Simulation summary

According to SCAN, anatase titanium dioxide (uniaxial strain ε = +2% along [110]) has an E(ε) − E(0) of 2.406 meV per atom and a σ (uniaxial, tension positive) of 3.735 GPa. According to r2SCAN meta-GGA, a sheet of AgCrP2Se6 has an electron affinity (EA) of 4.46 eV. At the PET-OMat-S (machine-learned potential) level, ZnCd2MgTe4 (I-4) (under biaxial strain of +1% in the (001) plane, other dimensions fixed) shows an E(ε) − E(0) of 1.610 meV per atom and an average of the two in-plane principal stresses (tension taken as positive) of 0.746 GPa. According to EAM (force field), Ni2Pd3PtFe2 (Pmm2) (under biaxial strain of +1.6% in the (001) plane, other dimensions fixed) has an E(ε) − E(0) of 7.111 meV per atom and an average of the two in-plane principal stresses (tension taken as positive) of 5.290 GPa. At the revPBE level, NbYSi2 (Pmc2_1) shows a calculated energy gap of 0.00 eV. At the DFT (PBEsol) level, NiPdPtMn (Pmmm) shows a calculated energy gap of 0.00 eV. According to PET-OMAD-S (machine-learned potential), GeHf2N4 (Pm) has a V/N of 14.7 Å3/atom. At the DFT (PBE) level, Ta2Ba2O7 (Fd-3m) shows a lowest optical-branch frequency at the BZ center (negative for an imaginary mode) of -62.35 cm⁻¹ and a double refraction (n_e − n_o) of 0.000. At the DFT (PBEsol) level, SnPbY6 (P4/mmm) shows a mean density of states in a window of roughly ±0.2 eV centred on E_F of 1.515 states/eV per atom. According to DFT (PBE), GeSiN2O (Cm) (uniaxial strain ε = -1.5% along [100]) (remark: doubtful) has a hole conductivity effective mass (directional harmonic mean) of 3.073 mₑ. According to DFT (PBE), InScN2 (P4/mmm) has a K_0 of 178 GPa. At the MS2 level, Sn4S2SeTe (Pm) shows a calculated energy gap of 0.35 eV. According to DFT (PBE), Al4CdMgO8 (F-43m) (biaxial ε_∥ = -1.5%, (001) plane) has an E(ε) − E(0) of 3.197 meV per atom and an average of the two in-plane principal stresses (tension taken as positive) of -3.226 GPa. According to optB88-vdW, ReMoW2Se8 (Pm) (uniaxial strain ε = +2.4% along [100]) has a V/N of 22.1 Å3/atom. At the DFT (PBE) level, TiGeSi (C2/c) (uniaxial strain ε = -1% along [001]) shows a longest Ti bond length in the first coordination shell of 2.878 Å and an average strain perpendicular to the loading direction of 0.233 %. At the DFT (PBE) level, ZnAg2SiSe4 (P1) shows an electron band mass of 0.10 mₑ. According to MACE-MPA-0 (machine-learned potential), VMoSe2 (P-3m1) has a V/N of 16.4 Å3/atom. At the HSE06 hybrid DFT level, a sheet of Hf6S10TeSe (under an in-plane biaxial strain of +3%) shows a calculated energy gap of 1.77 eV. At the DFT (PBEsol) level, cubic barium zirconate (Pm-3m) shows a calculated E_g^dir of 3.357 eV. In experiments on it, the smallest direct gap is 4.89 eV (cubic perovskite, UV-visible transmittance). According to DFT (PBE), CaSrTi2O6 (Amm2) (-3% biaxial strain in the (001) plane) has an electron band mass of 0.63 mₑ. According to PET-OMat-S+D3(BJ) (machine-learned potential), In2SeS (R3m) (+0.75% uniaxial strain along [0001]) has an E(ε) − E(0) of 0.133 meV per atom and a σ (uniaxial, tension positive) of 0.195 GPa. At the DFT (PBE) level, a sheet of SnZrS4 shows a lowest optical-branch frequency at the BZ center (negative for an imaginary mode) of 28.94 cm⁻¹. At the PBE+D3(BJ) level, SbB5N6 (P-6m2) shows a mean density of states in a window of roughly ±0.4 eV centred on E_F of 0.136 states/eV per atom. At the MACE-MPA-0+D3(BJ) (machine-learned potential) level, GaIn3TeSe3 (P3m1) (uniaxial strain ε = -1% along [11-20]) shows an E(ε) − E(0) of 0.528 meV per atom and a σ (uniaxial, tension positive) of -0.571 GPa.